Task: estimate the r2SCAN+rVV10 result for La2Hf2O7 pyrochlore.
Answer: cohesive energy 7.70 eV per atom

Q: What does revTPSS give for zinc-blende BP (F-43m)?
A: The TO phonon at Γ is 808 cm⁻¹.
Experimentally, it has a zone-centre TO phonon of 24.6 THz.

Task: estimate the HSE06+D3 result for Cs2PdSe8 (I41/acd).
Answer: lattice constant a 14.762 Å and lattice constant c 12.599 Å

Q: What does HSE06 hybrid DFT give for hetaerolite (ZnMn2O4) (remark: in its own antiferromagnetic order)?
A: The net magnetic moment is 0.0 μB/atom.

Q: What does HSE06+D3 give for Ti4Ni2O (Fd-3m)?
A: The formation energy is -1.2 eV/atom.

Task: estimate the r2SCAN, corrected for spin-orbit coupling result for TaFe2 (P6_3/mmc).
Answer: formation energy -0.1 eV/atom
As measured, it has a formation enthalpy of -13.8 kcal/mol, or -0.199 eV/atom (298 K).

Task: estimate the DD-r2SCANH with spin-orbit coupling result for Tl4CdI6 (P4/mnc) (on the r2SCAN+rVV10 structure).
Answer: computed least direct gap 2.73 eV
As measured, Tl4CdI6 (P4/mnc) has a band gap of 2.8 eV (direct).

Task: estimate the MS2 result for spinel Ge3N4.
Answer: elastic constant C33 403 GPa, elastic constant C44 239 GPa and elastic constant C66 239 GPa

Task: estimate the revPBE+D3 result for B2 ZrCo (Pm-3m) (remark: in its own antiferromagnetic order).
Answer: net magnetic moment 0.0 μB/atom

Q: What does BEEF-vdW give for TlAgSe2 (P-31m)?
A: The volume is 31 Å³/atom.
Measurements on it find a volume of 28.01 Å³/atom (diffraction).

Q: What does revTPSS give for antifluorite Na2S?
A: The lattice constant a is 6.563 Å.
Measurements on Na2S (Fm-3m) find a = 6.537 Å.

Q: What does G0W0@r2SCAN give for orpiment (As2S3) (P21/c) (on the r2SCAN+rVV10 structure)?
A: The computed band gap is 3.0 eV.
Measurements on it find a band gap of 2.5 eV (monoclinic).

Q: What does rVV10 give for EuPO4 (P21/c)?
A: The net magnetic moment is 1.0 μB/atom.

Q: What does GGA-PBE give for Heusler Pd2ZrAl (Fm-3m)?
A: The formation energy is -0.8 eV/atom.

Task: estimate the GGA-PBE result for MoBr3 (Pmmn).
Answer: spin moment of Mo 1.61 μB

Task: estimate the r2SCAN0 result for antifluorite Mg2Ge (Fm-3m).
Answer: computed band gap 1.3 eV
As measured, it has a band gap of 0.57 eV (0 K, indirect).

Task: estimate the revPBE+D3 result for alpha-Sr3(PO4)2 (R-3m).
Answer: formation energy -2.9 eV/atom
Experimentally, it has a formation enthalpy of -4129 kJ/mol (298 K).

Task: estimate the DFT-LDA result for YAG (Y3Al5O12).
Answer: electronic permittivity 3.65
Measurements on Y3Al5O12 (Ia-3d) find an electronic permittivity of 3.5 (garnet).

Task: estimate the SCAN result for CrF2 (P2_1/c).
Answer: lattice constant a 3.602 Å, lattice constant b 4.624 Å, lattice constant c 5.492 Å and cell angle β 121.90 degrees
Measurements on it find a = 3.505 Å (diffraction cell quoted from ICSD 31827, on the paper's own axes).

Q: What does r2SCAN+D4 give for MgGa2S4 (C2/c)?
A: The formation energy is -1.1 eV/atom.

Q: What does optB88-vdW give for InAs?
A: The isotropic shear modulus is 24.7 GPa, the isotropic Young's modulus is 63.5 GPa, the isotropic Poisson's ratio is 0.287, the elastic constant C11 is 70.9 GPa, the elastic constant C12 is 39.0 GPa and the elastic constant C13 is 39.0 GPa.
Measurements on it find a shear modulus of 31.4 GPa (zincblende, isotropic polycrystal average), a Young's modulus of 76 GPa (polycrystal), a Poisson's ratio of 0.28 (polycrystal), a C11 of 83.3 GPa (single crystal, 300 K) and a C12 of 45.26 GPa (zinc blende, 300 K).

Q: What does optB88-vdW give for fluorite-type LuH2 (Fm-3m)?
A: The lattice constant a is 5.007 Å.
In experiments on LuH2 (Fm-3m), a = 5.033 Å (cubic fluorite-type, powder).

Task: estimate the vdW-DF2 result for triclinic CuWO4.
Answer: volume 12 Å³/atom
In the lab, it shows a volume of 11.02 Å³/atom (diffraction).

Task: estimate the r2SCAN0 result for CsLiSO4 (Pnma).
Answer: lattice constant a 8.627 Å, lattice constant b 5.427 Å and lattice constant c 9.506 Å
As measured, it has a = 8.809, b = 5.449, c = 9.444 Å (diffraction, on the paper's own axes).